Calculated properties

Task: estimate the PET-OMAD-S (machine-learned potential) result for ordered CdSe0.5S0.5 (No. 156) ((3+3) SL).
Answer: volume 26.4 Å³/atom

Task: estimate the PBEsol result for Mn5Fe (Cmmm) (remark: doubtful).
Answer: volume 10.6 Å³/atom

Q: What does SevenNet-l3i5 (machine-learned potential) give for Nb4FeCu (P4/mbm) (2 + 2 superlattice)?
A: The volume is 16.1 Å³/atom.

Q: What does LDA give for wurtzite InP?
A: The volume is 24.6 Å³/atom.
In experiments on InP (F-43m), the volume is 25.41 Å³/atom (diffraction).

Task: estimate the PBEsol result for Ba2Mg2BiSbH2 (No. 11) ((2+2) SL).
Answer: volume 24.8 Å³/atom

Task: estimate the PBEsol result for Fe2CoPt (I4/mmm).
Answer: volume 12.1 Å³/atom

Q: What does PET-OMat-S (machine-learned potential) give for TaWRh4Ni2 (No. 38) ((3+3) SL)?
A: The volume is 13.8 Å³/atom.

Q: What does r2SCAN give for Cu2GeSTe2 (Imm2)?
A: The volume is 23.8 Å³/atom.